Crystal & Symmetry & System & Functional & Result & lab value \\
\hline
zinc blende boron monoarsenide & - & at 6 GPa & GGA-PBEsol & mean lattice thermal conductivity at 300 K 1217 W/(m K); mean lattice thermal conductivity at 300 K with a single isotope of each element 1388 W/(m K) & BAs (zincblende, F-43m): thermal conductivity = 1000 W/(m K) (single crystal, grown by chemical vapor transport) \\
3C-SiC & F-43m & +0.5% biaxial strain in the (001) plane & PET-MAD-S 1.6 (machine-learned potential) & mean lattice thermal conductivity at 300 K 463.2 W/(m K); lattice thermal conductivity across the c axis at 300 K 465.1 W/(m K); lattice thermal conductivity along the c axis at 300 K 459.5 W/(m K); mean lattice thermal conductivity at 300 K with a single isotope of each element 524.3 W/(m K) & unstrained SiC (3C, F-43m): thermal conductivity = 5 W/(cm K) (298 K); unstrained SiC (β (3C), F-43m): thermal conductivity = 490 W/(m K) (single crystal, 300 K); unstrained SiC (β, F-43m): thermal conductivity = 4.9 W/(cm K) \\
spinel magnesium orthogermanate & - & +2.25% biaxial strain in the (001) plane & PET-MAD-S 1.6 (machine-learned potential) & mean lattice thermal conductivity at 300 K 23.28 W/(m K); lattice thermal conductivity across the c axis at 300 K 22.72 W/(m K); lattice thermal conductivity along the c axis at 300 K 24.41 W/(m K); mean lattice thermal conductivity at 300 K with a single isotope of each element 24.07 W/(m K) & - \\
B3 beryllium selenide & - & at 3 GPa & GGA-PBEsol & mean lattice thermal conductivity at 300 K 120.5 W/(m K); mean lattice thermal conductivity at 300 K with a single isotope of each element 286.3 W/(m K) & - \\
ordered AlSb0.25P0.75 & #215 & - & GGA-PBEsol & mean lattice thermal conductivity at 300 K 32.22 W/(m K); mean lattice thermal conductivity at 300 K with a single isotope of each element 32.88 W/(m K) & - \\
KScO2 & #166 & - & PET-OMat-S (machine-learned potential) & mean lattice thermal conductivity at 300 K 7.190 W/(m K); lattice thermal conductivity across the c axis at 300 K 8.175 W/(m K); lattice thermal conductivity along the c axis at 300 K 5.220 W/(m K); mean lattice thermal conductivity at 300 K with a single isotope of each element 7.235 W/(m K) & - \\
Rb2HgO2 & #139 & - & PET-OMat-S (machine-learned potential) & mean lattice thermal conductivity at 300 K 1.030 W/(m K); lattice thermal conductivity across the c axis at 300 K 0.819 W/(m K); lattice thermal conductivity along the c axis at 300 K 1.452 W/(m K); mean lattice thermal conductivity at 300 K with a single isotope of each element 1.032 W/(m K) & - \\
BeZnSe2 & R3m & +0.5% biaxial strain in the (0001) plane & PET-OMAD-S (machine-learned potential) & mean lattice thermal conductivity at 300 K 22.15 W/(m K); lattice thermal conductivity across the c axis at 300 K 24.00 W/(m K); lattice thermal conductivity along the c axis at 300 K 18.47 W/(m K); mean lattice thermal conductivity at 300 K with a single isotope of each element 24.41 W/(m K) & - \\
MgCdS2 & P-4m2 & - & PET-MAD-S 1.6 (machine-learned potential) & mean lattice thermal conductivity at 300 K 11.83 W/(m K); lattice thermal conductivity across the c axis at 300 K 13.12 W/(m K); lattice thermal conductivity along the c axis at 300 K 9.253 W/(m K); mean lattice thermal conductivity at 300 K with a single isotope of each element 12.27 W/(m K) & - \\
Ga3BAs4 & #215 & - & GGA-PBEsol & mean lattice thermal conductivity at 300 K 29.09 W/(m K); mean lattice thermal conductivity at 300 K with a single isotope of each element 29.87 W/(m K) & - \\
zinc blende gallium monophosphide & #216 & at 2 GPa & GGA-PBEsol & mean lattice thermal conductivity at 300 K 113.3 W/(m K); mean lattice thermal conductivity at 300 K with a single isotope of each element 128.4 W/(m K) & GaP (F-43m) at ambient pressure: thermal conductivity = 110 W/(m K) (300 K) \\
fluorite-type strontium dichloride & #225 & at 4.5 GPa & PET-OMat-S (machine-learned potential) & mean lattice thermal conductivity at 300 K 4.941 W/(m K); mean lattice thermal conductivity at 300 K with a single isotope of each element 5.000 W/(m K) & SrCl2 (Fm-3m) at ambient pressure: thermal conductivity = 2.3 W/(m K) (300 K) \\
ZB gallium monoarsenide & - & - & PET-OMat-S+D3(BJ) (machine-learned potential) & mean lattice thermal conductivity at 300 K 35.17 W/(m K); mean lattice thermal conductivity at 300 K with a single isotope of each element 35.89 W/(m K) & thermal conductivity = 46 W/(m K) (typical value) \\
fluorite CdF2 & Fm-3m & at 3 GPa & PET-OMAD-S+D3(BJ) (machine-learned potential) & mean lattice thermal conductivity at 300 K 5.894 W/(m K); mean lattice thermal conductivity at 300 K with a single isotope of each element 5.920 W/(m K) & CdF2 (Fm-3m) at ambient pressure: thermal conductivity = 4.3 W/(m K) (300 K) \\
zinc blende boron monophosphide & - & at 2 GPa & GGA-PBEsol & mean lattice thermal conductivity at 300 K 540.2 W/(m K); mean lattice thermal conductivity at 300 K with a single isotope of each element 608.1 W/(m K) & BP (zincblende, F-43m) at ambient pressure: thermal conductivity = 4.6 W/(cm K), or 460 W/(m K) \\
magnesite (MgCO3) & R-3c & - & PET-MAD-S 1.6+D3(BJ) (machine-learned potential) & mean lattice thermal conductivity at 300 K 18.05 W/(m K); lattice thermal conductivity across the c axis at 300 K 17.84 W/(m K); lattice thermal conductivity along the c axis at 300 K 18.46 W/(m K); mean lattice thermal conductivity at 300 K with a single isotope of each element 18.50 W/(m K) & thermal conductivity = 5.83 W/(m K) (magnesite), thermal conductivity = 5.83 W/(m K) (magnesite, polycrystal, 298 K, average over crystal orientations), thermal conductivity = 7.32 W/(m K) (polycrystal, 99% dense, 308 K, steady state) \\
half-Heusler ScPdSb & #216 & at 6 GPa & PET-OMAD-S (machine-learned potential) & mean lattice thermal conductivity at 300 K 16.93 W/(m K); mean lattice thermal conductivity at 300 K with a single isotope of each element 17.30 W/(m K) & - \\
B1 strontium monoselenide & - & at 4 GPa & PET-OMat-S (machine-learned potential) & mean lattice thermal conductivity at 300 K 20.93 W/(m K); mean lattice thermal conductivity at 300 K with a single isotope of each element 22.45 W/(m K) & - \\
rutile-type silicon(IV) oxide & - & -1.2% uniaxial strain along [110] & PET-OMAD-S (machine-learned potential) & mean lattice thermal conductivity at 300 K 88.59 W/(m K); lattice thermal conductivity across the c axis at 300 K 73.46 W/(m K); lattice thermal conductivity along the c axis at 300 K 118.8 W/(m K); mean lattice thermal conductivity at 300 K with a single isotope of each element 90.65 W/(m K) & unstrained SiO2 (P42/mnm): thermal conductivity = 80 W/(m K) (single crystal, 295 K, time-domain thermoreflectance) \\
AlBN2 & #115 & - & PET-OMat-S+D3(BJ) (machine-learned potential) & mean lattice thermal conductivity at 300 K 104.9 W/(m K); lattice thermal conductivity across the c axis at 300 K 113.6 W/(m K); lattice thermal conductivity along the c axis at 300 K 87.70 W/(m K); mean lattice thermal conductivity at 300 K with a single isotope of each element 107.5 W/(m K) & - \\
hawleyite (cadmium monosulfide) & - & - & PET-OMAD-S (machine-learned potential) & mean lattice thermal conductivity at 300 K 16.77 W/(m K); mean lattice thermal conductivity at 300 K with a single isotope of each element 17.68 W/(m K) & CdS (P63mc): thermal conductivity = 20 W/(m K) (283 K, handbook value) \\
ordered Ge0.25Si0.75 & #115 & - & PET-MAD-S 1.6 (machine-learned potential) & mean lattice thermal conductivity at 300 K 84.28 W/(m K); lattice thermal conductivity across the c axis at 300 K 90.59 W/(m K); lattice thermal conductivity along the c axis at 300 K 71.67 W/(m K); mean lattice thermal conductivity at 300 K with a single isotope of each element 94.15 W/(m K) & Ge0.25Si0.75 (alloy, amorphous): thermal conductivity = 0.76 W/(m K) (298 K, cross-plane, sputtered film), thermal conductivity = 0.76 W/(m K) (298 K, sputtered film, out-of-plane), thermal conductivity = 0.76 W/(m K) (film, differential 3-omega) \\
chalcopyrite-type NaPN2 & - & +4.5% biaxial strain in the (001) plane & PET-OMAD-S (machine-learned potential) & mean lattice thermal conductivity at 300 K 14.42 W/(m K); lattice thermal conductivity across the c axis at 300 K 16.42 W/(m K); lattice thermal conductivity along the c axis at 300 K 10.41 W/(m K); mean lattice thermal conductivity at 300 K with a single isotope of each element 14.43 W/(m K) & - \\
MgCd2Te3 & #119 & - & PET-OMat-S (machine-learned potential) & mean lattice thermal conductivity at 300 K 4.790 W/(m K); lattice thermal conductivity across the c axis at 300 K 5.081 W/(m K); mean lattice thermal conductivity at 300 K with a single isotope of each element 4.874 W/(m K) & - \\